Formula & Symmetry & System & Functional & Remark & Result & experiment \\
\hline
(110) manganese(II) arsenate surface & P4$_3$32 & - & DFT (r2SCAN) & - & surface energy 0.46 J m⁻² & - \\
Li$_6$Mg$_3$Hf$_2$Zr$_4$N$_{12}$ & C2/m & - & DFT (r2SCAN) & - & net magnetization 0.00 Bohr magnetons per atom & - \\
Sc$_2$Hf$_4$TaN$_8$ & I4/mmm & - & DFT (r2SCAN) & - & formation enthalpy -1.89 eV per atom & - \\
(21$\bar{3}$0) YThCu$_6$Be$_4$ surface & P6/mmm & - & DFT (r2SCAN) & - & surface energy 1.81 J m⁻² & - \\
La$_3$AsSe$_3$ & R3c & elements: metals & DFT (r2SCAN) & another defect is cheaper & ΔE for the lowest-energy site swap of two unlike atoms 7.31 eV & - \\
Ag$_2$CuSeBr$_2$ & Imm2 & - & DFT (r2SCAN) & - & net magnetization 0.00 Bohr magnetons per atom & - \\
Hf5Ga3 & P63/mcm & - & DFT (r2SCAN) & - & formation enthalpy -0.51 eV per atom & formation enthalpy -363.2 kJ/mol, or -0.4705 eV/atom (298 K, direct synthesis calorimetry) \\
lead tungstate & P2$_1$3 & - & DFT (r2SCAN) & - & formation enthalpy -2.05 eV per atom & PbWO4 (stolzite, I41/a): formation enthalpy -268.1 kcal/mol \\